According to PBE+D3(BJ), BiSbS3 in C2 (biaxially strained by +3.6% in the (100) plane) (remark: doubtful: it relaxed to a cell whose proportions differ from the given one's by over 8%) has a calculated smallest direct gap of 1.059 eV.
According to revPBE, Ba2SnTiO6 in Amm2 has a calculated smallest direct gap of 2.006 eV.
According to revPBE+D3, SrAgOF in P4/nmm (P = 2 GPa) has a calculated smallest direct gap of 0.466 eV.
According to HSE06@PBE, ordered Sn0.2Ge0.1Si0.7 in Cm (under biaxial strain of +2% in the (010) plane, other dimensions fixed) has a calculated smallest direct gap of 1.099 eV.
At the DFT-PBE level, 4H-silicon carbide (biaxially strained by -0.5% in the (10-10) plane) shows a calculated smallest direct gap of 3.335 eV. Experimentally, unstrained SiC (cubic, F-43m) has a smallest direct gap of 6.0 eV (300 K).
At the DFT-PBEsol level, ordered Hf0.25Zr0.75O2 in P-42m shows a calculated smallest direct gap of 4.255 eV.
According to GW (G0W0@PBEsol), ordered W0.5Mo0.5Se2 in P-6m2 (+1.2% [1-100]/[11-20] shear strain) has a calculated smallest direct gap of 1.764 eV. In the lab, unstrained W0.5Mo0.5Se2 (alloy, P63/mmc) shows a smallest direct gap of 1.6 eV (80 K, reflectance).
According to DFT-PBEsol, ordered Sn0.5Ge0.5N in Ima2 (biaxially strained by +3% in the (010) plane) has a calculated smallest direct gap of 1.631 eV.
According to hybrid DFT (HSE06), InGaAlAs3 in P3m1 has a calculated smallest direct gap of 1.006 eV.
According to r2SCAN0, cubic strontium titanate has a calculated smallest direct gap of 4.736 eV. When SrTiO3 (Pm-3m) is measured, the smallest direct gap is 3.75 eV (cubic perovskite, Γ-Γ).
At the PBE+D3(BJ) level, MgSnO2 in I4mm shows a calculated smallest direct gap of 2.054 eV.
According to DFT (LDA), Sr2HfPbO6 in Pmm2 has a calculated smallest direct gap of 1.097 eV.